| compound | symmetry | system | experiment | theory | result |
|---|---|---|---|---|---|
| NaAg2Sb | Fm-3m | - | - | PBEsol | DOS within ~0.2 eV of E$_F$ 0.139 states/eV per atom; elastic modulus C$_{11}$ 61.03 GPa; elastic modulus C$_{12}$ 61.76 GPa; elastic modulus C$_{44}$ 39.98 GPa |
| Sr-Pd compound SrPd$_5$ | P6/mmm | - | - | WC | DOS within ~0.2 eV of E$_F$ 0.895 states/eV per atom |
| AgCuAl3 | P3m1 | - | - | r²SCAN | DOS within ~0.2 eV of E$_F$ 0.241 states/eV per atom; shear modulus (VRH average) 39.75 GPa; E$_{Hill}$ 105.8 GPa; elastic modulus C$_{11}$ 174.5 GPa; elastic modulus C$_{12}$ 84.96 GPa; elastic modulus C$_{13}$ 53.37 GPa |
| 3R-calcium digermanide | R-3m | - | - | r²SCAN | DOS within ~0.2 eV of E$_F$ 0.133 states/eV per atom; direction-averaged Drude plasma frequency 1.859 eV; intraband plasma frequency ω$_p$ (E ∥ c) 2.276 eV; ρ × λ (directional average) 72.67 10⁻¹⁶ Ω m²; ab-plane ρ × λ 84.28 10⁻¹⁶ Ω m²; ρ$_{0λ}$ along c 56.97 10⁻¹⁶ Ω m² |
| strontium palladium silicide SrPd$_2$Si$_2$ | I4/mmm | - | - | PBEsol | DOS within ~0.2 eV of E$_F$ 0.561 states/eV per atom; shear modulus (VRH average) 47.37 GPa; E$_{Hill}$ 123.2 GPa; elastic modulus C$_{11}$ 167.1 GPa; elastic modulus C$_{12}$ 59.00 GPa; elastic modulus C$_{13}$ 79.75 GPa |
| Ag | Fm-3m | at 10 GPa | - | PBE | DOS within ~0.2 eV of E$_F$ 0.248 states/eV per atom; Fermi velocity averaged over the Fermi surface 14.68 10⁵ m/s |
| Pb2 S1 Te2 Zn1 | P-3m1 | on the lattice of Pb2SnSTe2 | - | PBEsol | DOS within ~0.2 eV of E$_F$ 0.016 states/eV per atom |
| Hf$_2$Si (dihafnium silicide) | I4/mcm | on the lattice of Hf2Ga | - | rSCAN | DOS within ~0.2 eV of E$_F$ 0.368 states/eV per atom |
| Ta2WIr | P4/mmm | - | - | LDA | DOS within ~0.2 eV of E$_F$ 0.632 states/eV per atom |
| BaPbO$_3$ (barium metaplumbate) | R3m | - | - | PBE | DOS within ~0.2 eV of E$_F$ 0.122 states/eV per atom |
| B2 AuZn | Pm-3m | +1.6% biaxial strain in the (001) plane | - | LDA | DOS within ~0.2 eV of E$_F$ 0.231 states/eV per atom; Fermi velocity averaged over the Fermi surface 14.85 10⁵ m/s |
| Be (beryllium) | P6$_3$/mmc | - | - | r²SCAN | DOS within ~0.2 eV of E$_F$ 0.071 states/eV per atom; direction-averaged Drude plasma frequency 6.044 eV; intraband plasma energy for polarisation parallel to the basal plane 6.450 eV; intraband plasma frequency ω$_p$ (E ∥ c) 5.137 eV; ρ × λ (directional average) 18.24 10⁻¹⁶ Ω m²; ab-plane ρ × λ 16.44 10⁻¹⁶ Ω m² |
| rock-salt ZrN | Fm-3m | +1.2% biaxial strain in the (001) plane | ZrN (Fm-3m): plasma energy = 7.35 eV (film, 295 K, Drude-Lorentz fit to published optical spectra), plasma energy = 8.07 eV (film, 295 K, Drude-Lorentz fit to published optical spectra), plasma energy = 7.66 eV (film, 295 K, Drude-Lorentz fit to published optical spectra) | r²SCAN | DOS within ~0.2 eV of E$_F$ 0.328 states/eV per atom; Fermi velocity averaged over the Fermi surface 10.27 10⁵ m/s; direction-averaged Drude plasma frequency 8.763 eV; intraband plasma energy for polarisation parallel to the basal plane 8.691 eV; intraband plasma frequency ω$_p$ (E ∥ c) 8.905 eV; ρ × λ (directional average) 6.812 10⁻¹⁶ Ω m² |
| C2 N1 Ta1 Zr2 | P3m1 | on the lattice of HfZr2C2N | - | PBEsol | DOS within ~0.2 eV of E$_F$ 0.309 states/eV per atom; direction-averaged Drude plasma frequency 5.131 eV; intraband plasma energy for polarisation parallel to the basal plane 5.380 eV; intraband plasma frequency ω$_p$ (E ∥ c) 4.593 eV; ρ × λ (directional average) 12.01 10⁻¹⁶ Ω m²; ab-plane ρ × λ 10.96 10⁻¹⁶ Ω m² |
| calcium rhodium germanide CaRh$_2$Ge$_2$ | I4/mmm | on the lattice of CaRh2Si2 | - | PBEsol | DOS within ~0.2 eV of E$_F$ 0.313 states/eV per atom |
| Au (gold) | I4/mmm | - | Au (Fm-3m): plasma energy = 9.02 eV (Drude fit to measurements, epsilon infinity taken as 1), plasma energy = 9.06 eV (Drude fit to measured dielectric function), plasma energy = 9 eV (Drude, interband term separate) | PBEsol | DOS within ~0.2 eV of E$_F$ 0.283 states/eV per atom; Fermi velocity averaged over the Fermi surface 13.43 10⁵ m/s; direction-averaged Drude plasma frequency 8.924 eV; intraband plasma energy for polarisation parallel to the basal plane 8.936 eV; intraband plasma frequency ω$_p$ (E ∥ c) 8.900 eV; ρ × λ (directional average) 8.400 10⁻¹⁶ Ω m² |